crystal	symmetry	case	method	remark	result	experiment
ordered Mg0.25Cd0.5Zn0.25S	R3m	neutral Cd-site vacancy (site 1 of 2), 32-atom simulation cell	r2SCAN meta-GGA	-	mean outward shift of the defect site's first shell of neighbours -0.129 Å; largest shift of a host atom 0.187 Å	-
Bi3SbTe6	P21/m	Sn-on-Bi substitution (site 2 of 3), on 1 of 12 sublattice sites	DFT (PBEsol)	-	substitution energy 0.15 eV	-
Y6AuSe5	C2/m	-	DFT (PBEsol)	-	formation energy -1.72 eV per atom	-
pyrochlore Lu2Ti2O7	Fd-3m	W substituting for Ti, 1 in 8	r2SCAN meta-GGA	doubtful: the moment doesn't fit the electron count, so bands are partly filled on this k-mesh	net spin moment of the cell 1.892 μB; largest spin moment on one atom 0.829 μB	-
In5GaAs4Sb2	Pmm2	-	r2SCAN meta-GGA	-	lattice constant a 4.370 Å; lattice constant b 4.381 Å; lattice constant c 18.59 Å	-
YAlC	Cmcm	(110) surface, d_slab = 13.0 Å	HSE06 hybrid DFT	-	work function 3.21 eV	-
CsScCdBr6	P312	-	HSE06 hybrid DFT	-	computed band gap 4.31 eV	-
NbNi3	Fmmm	-	MACE-MPA-0 (machine-learned potential)	-	volume 12.6 Å³ per atom	NbNi3 (Pmmn): volume = 12.32 Å³/atom (diffraction)
BaAgSeF	P4/nmm	-	HSE06 hybrid DFT	-	volume 22.6 Å³ per atom	-
Ta4WRu3	I4/mmm	Zr-on-Ta substitution, on 1 of 16 sublattice sites	HSE06 hybrid DFT	-	substitution energy -0.55 eV	-
BaCoP2O7	P-1	Ge-on-P substitution (site 1 of 2), on 1 of 12 sublattice sites	HSE06 hybrid DFT	-	computed gap between filled and empty levels 0.780 eV; net spin moment of the cell 19 μB; largest spin moment on one atom 3.108 μB	-
ordered PbSnTe0.5Se1.5	Cm	-	r2SCAN+rVV10	-	hole mass (harmonic mean over directions) 0.274 m_e	-
TiTaNiAu	P4mm	(110) surface, d_slab = 9.0 Å	DFT-LDA	-	density of states within about 0.2 eV of the Fermi level 0.848 states/eV per atom	-
CuBiSF2	Cmcm	(110) surface, 11.0 Å film	HSE06 hybrid DFT	-	electron affinity 3.01 eV	-
CaP3	C2/m	(100) surface, d_slab = 7.9 Å	mBEEF	doubtful: it includes the strain energy of another functional's geometry	surface energy 0.99 J/m²	-
Hf6C5O	C2/m	(010) surface, d_slab = 4.9 Å	r2SCAN meta-GGA	-	work function 3.86 eV	-